{"compound": "CaZnCl4", "space_group": "I41/a", "method": "HSE06", "theoretical direct band gap [eV]": 5.96, "theoretical band gap with SOC [eV]": 5.93}
{"compound": "Rb2TlV2F7", "space_group": "I4/mmm", "method": "HSE06", "theoretical direct band gap [eV]": 2.86, "theoretical band gap with SOC [eV]": 2.54}
{"compound": "SrCrOsO6", "space_group": "P312", "method": "HSE06", "theoretical direct band gap [eV]": 1.27}
{"compound": "Fe6O5F7", "space_group": "P1", "method": "HSE06", "theoretical direct band gap [eV]": 1.80}
{"compound": "ZnMoF6", "space_group": "P-31c", "method": "HSE06", "theoretical direct band gap [eV]": 2.26}
{"compound": "BaCo(PO4)2", "space_group": "C2/m", "method": "HSE06", "theoretical direct band gap [eV]": 2.31}
{"compound": "La2BiH2I", "space_group": "P-3m1", "method": "HSE06", "theoretical direct band gap [eV]": 1.58, "theoretical band gap with SOC [eV]": 1.18, "theoretical smallest direct gap including spin–orbit coupling (SOC) [eV]": 1.18}
{"compound": "MgScRhO4", "space_group": "Imma", "method": "HSE06", "theoretical direct band gap [eV]": 2.87, "theoretical band gap with SOC [eV]": 2.88}
{"compound": "CuCd2InS4", "space_group": "I-42m", "method": "HSE06", "theoretical direct band gap [eV]": 1.46, "theoretical band gap with SOC [eV]": 1.45}
{"compound": "strontium orthogermanate", "space_group": "Pnma", "method": "HSE06", "theoretical direct band gap [eV]": 5.55, "theoretical band gap with SOC [eV]": 5.54}
{"compound": "Hf2ON2", "space_group": "C2/m", "method": "HSE06", "theoretical direct band gap [eV]": 3.40, "theoretical band gap with SOC [eV]": 3.11, "theoretical smallest direct gap including spin–orbit coupling (SOC) [eV]": 3.40}
{"compound": "Na2LiPSe4", "space_group": "I-4", "method": "r²SCAN+rVV10", "theoretical direct band gap [eV]": 1.71}
{"compound": "Li4CoSiO6", "space_group": "C2", "method": "r²SCAN+U", "theoretical direct band gap [eV]": 1.64}
{"compound": "SiAsS", "space_group": "P-1", "method": "HSE06", "theoretical direct band gap [eV]": 2.53, "theoretical band gap with SOC [eV]": 1.94}
{"compound": "K2USn2S6", "space_group": "C2/m", "method": "HSE06", "theoretical direct band gap [eV]": 1.49, "theoretical band gap with SOC [eV]": 1.15, "theoretical smallest direct gap including spin–orbit coupling (SOC) [eV]": 1.21}
{"compound": "Ti2O2(PO4)", "space_group": "C2/m", "method": "HSE06", "theoretical direct band gap [eV]": 2.15}
{"compound": "La2Ni2O5", "space_group": "P42/m", "method": "r²SCAN+U", "theoretical direct band gap [eV]": 1.95}
{"compound": "K2PbBeBr6", "space_group": "R3", "method": "HSE06", "theoretical direct band gap [eV]": 4.74, "theoretical band gap with SOC [eV]": 4.18, "theoretical smallest direct gap including spin–orbit coupling (SOC) [eV]": 4.30}
{"compound": "Mg4SnSi", "space_group": "P4/mmm", "method": "HSE06", "theoretical direct band gap [eV]": 0.40, "theoretical band gap with SOC [eV]": 0.16, "theoretical smallest direct gap including spin–orbit coupling (SOC) [eV]": 0.29}
{"compound": "Zn2(PO4)F", "space_group": "C2/c", "method": "r²SCAN", "theoretical direct band gap [eV]": 4.36}
{"compound": "Rb3AgCu2F9", "space_group": "P-3m1", "method": "HSE06", "theoretical direct band gap [eV]": 0.56}
{"compound": "RbPuCl6", "space_group": "P-31c", "method": "HSE06", "theoretical direct band gap [eV]": 2.37}
{"compound": "Np3PN6", "space_group": "Cmc21", "method": "HSE06", "theoretical direct band gap [eV]": 1.49}
{"compound": "Ra2MnTaO6", "space_group": "I4/mmm", "method": "HSE06", "theoretical direct band gap [eV]": 2.94, "theoretical band gap with SOC [eV]": 2.73}
{"compound": "Sb4O2S3", "space_group": "P-1", "method": "HSE06", "theoretical direct band gap [eV]": 1.20, "theoretical band gap with SOC [eV]": 1.19, "theoretical smallest direct gap including spin–orbit coupling (SOC) [eV]": 1.19}
{"compound": "Ga2Al2Sb2O9", "space_group": "Pbam", "method": "HSE06", "theoretical direct band gap [eV]": 4.11, "theoretical band gap with SOC [eV]": 3.96, "theoretical smallest direct gap including spin–orbit coupling (SOC) [eV]": 4.10}
{"compound": "BaLa2FeN4", "space_group": "Cmcm", "method": "HSE06", "theoretical direct band gap [eV]": 0.72}
{"compound": "silver indium telluride", "space_group": "P-4m2", "method": "GW (G₀W₀@HSE06)", "theoretical direct band gap [eV]": 0.95, "QP weight at the VBM": 0.76, "quasiparticle residue at the bottom of the conduction band": 0.78, "theoretical band gap with SOC [eV]": 0.76, "theoretical smallest direct gap including spin–orbit coupling (SOC) [eV]": 0.76, "lab value": "AgInTe2 (I-42d): smallest direct gap = 1.12 eV (300 K, absorption), band gap = 0.96 eV"}
{"compound": "Li3PdSc3O8", "space_group": "R-3m", "method": "HSE06", "theoretical direct band gap [eV]": 3.55, "theoretical band gap with SOC [eV]": 3.48}
{"compound": "NBBF", "space_group": "C2", "method": "HSE06", "theoretical direct band gap [eV]": 7.97, "theoretical band gap with SOC [eV]": 7.97}
{"compound": "KTi2Br6", "space_group": "C2/m", "method": "HSE06", "theoretical direct band gap [eV]": 0.80}
{"compound": "Mg3B7O13Cl", "space_group": "F-43c", "method": "HSE06", "theoretical direct band gap [eV]": 7.98, "theoretical band gap with SOC [eV]": 7.98}